Simulation summary

WSSe (P-3m1), sheet, 1 layer / DFT-LDA / conduction-band effective mass 0.28 m_e
Co<sub>3</sub>CuNi (Imm2) / EAM (force field) / minimum optical phonon frequency ω<sub>min</sub> at the Γ point (imaginary modes negative) 101.1 cm⁻¹
Al<sub>2</sub>Cu, (110) thin film, about 12 Å thick, with In for the outermost Al / DFT (PBEsol) / mean nearest-neighbour (NN) spacing 2.483 angstrom / out-of-plane distance between the outermost atoms 10.77 angstrom / nearest-neighbour separation between a substitutional atom and the host film 2.545 angstrom
BaSc2B2O7 (R32) / DFT (PBEsol) / atomic volume 17.5 Å³ per atom
MgTaNbO6 (P-421m), (100) surface, 9.5 Å film / WC (remark: doubtful: it includes the strain energy of another functional's geometry) / surface formation energy 1.17 J/m^2
RhCo (P-6m2) / DFT (PBE) / mean density of states in a window of roughly ±0.4 eV centred on E<sub>F</sub> 1.164 states/eV per atom / spin polarization around the Fermi energy -21.01 % / largest atomic spin magnetic moment 1.988 μ_B
ordered Ta<sub>0.5</sub>Nb<sub>0.5</sub>Co<sub>2</sub> (F-43m), Mn substituting for Co (MnCo), 1 in 16 / DFT (PBE) (remark: doubtful) / total magnetic moment per cell 5.875 μ_B
beta-MoGe2 (I4/mmm), (001) surface, 8.2 Å film / PBE+rVV10L / E<sub>vac</sub> − E<sub>F</sub> 4.44 eV
(11-20) AgF<sub>4</sub>La surface (R-3m), 8.3 Å film / DFT (PBEsol) / surface formation energy 0.42 J/m^2
Zn, (0001) film, about 7 Å thick / PBEsol+SOC / E<sub>vac</sub> − E<sub>F</sub> 4.52 eV
(010) Sb<sub>2</sub>Se<sub>5</sub>Sn<sub>2</sub> surface (Cm), 5.9 Å film / DFT (PBE) / electron affinity (EA) 3.64 eV
(100) As<sub>2</sub>NiTe<sub>2</sub>Zn surface (Pmn2<sub>1</sub>), 4.3 Å film / DFT (PBEsol) / mean nearest-neighbour (NN) spacing 2.384 angstrom / slab thickness d between the centres of the outermost atoms 2.885 angstrom / shortest interatomic distance d<sub>min</sub> 2.229 angstrom
L12 FeNi<sub>3</sub> / EAM (force field) / B<sub>0</sub> 159 GPa
CdGaInSe<sub>4</sub> (P222) / DFT (PBEsol) / density 5.414 g/cc / mean nearest-neighbour (NN) spacing 2.486 angstrom / unit-cell parameter a 5.474 angstrom / b lattice parameter 5.782 angstrom / cell parameter along the c axis 5.938 angstrom / mean interatomic distance between indium and its 4 nearest neighbouring atoms 2.608 angstrom
(100) tetragonal strontium hafnate surface (I4/mcm), 5.7 Å film / DFT (PBE) (remark: doubtful: it includes the strain energy of another functional's geometry) / surface formation energy 1.18 J/m^2
ZrHfO4 (Pmmn), (010) surface, 7.1 Å film / HSE06@PBE / computed energy band gap 5.46 eV
Zr3Cu4Si2 (P31m), neutral Si interstitial, 27-atom cell, from the pure elements / DFT (PBE) (remark: doubtful: it includes the strain energy of another functional's geometry) / formation enthalpy 2.93 eV
ordered Ta<sub>0.2</sub>Nb<sub>0.8</sub>N (Amm2) / r2SCAN meta-GGA / mean density of states in a window of roughly ±0.4 eV centred on E<sub>F</sub> 0.091 states/eV per atom
ordered W<sub>0.5</sub>Mo<sub>0.5</sub>SeTe (Pm), I substituting for Se (ISe) (site 1 of 4), 12.5% I / rev-vdW-DF2 (remark: doubtful: the average over energy may be far from the value at the Fermi level itself, and can even change the other way) / mean density of states in a window of roughly ±0.4 eV centred on E<sub>F</sub> 0.318 states/eV per atom
ordered ThNBr<sub>0.5</sub>Cl<sub>0.5</sub> (P2<sub>1</sub>/m), Se substituting for Br (SeBr), 1 in 4 / HSEsol / computed largest eigenvalue gap in the neighborhood of the Fermi level 2.676 eV / computed HOMO-LUMO gap 0.410 eV / total magnetic moment per cell 1 μ_B / largest atomic spin magnetic moment 0.509 μ_B
KCu3S2 (C2/m), (100) surface, 13.2 Å film / DFT (PBEsol) / computed lowest direct band-gap energy E<sub>dir</sub> 0.435 eV [measured: bulk KCu3S2 (C2/m): band gap = 1.46 eV (powder, UV-vis absorption)]
In9Ga3Se6Te5S (P31m) / PBE+D3 (remark: doubtful: it includes the strain energy of another functional's geometry) / mixing energy relative to In<sub>3</sub>GaSe<sub>2</sub>S<sub>2</sub> and In<sub>3</sub>GaSe<sub>2</sub>Te<sub>2</sub> in the P3m1 structure 0.006 meV/atom
HfN<sub>4</sub>Si<sub>2</sub> (Pm) / PBE0@PBE / computed energy band gap 4.47 eV
fcc nickel / DFT (PBE) / mean density of states in a window of roughly ±0.2 eV centred on E<sub>F</sub> 1.609 states/eV per atom / mean carrier speed at the Fermi energy 2.945 10⁵ m/s / spin polarization around the Fermi energy -79.35 % / largest atomic spin magnetic moment 0.676 μ_B [measured: ordered moment = 0.6 μB (fcc, for Ni, 0 K, neutron diffraction)]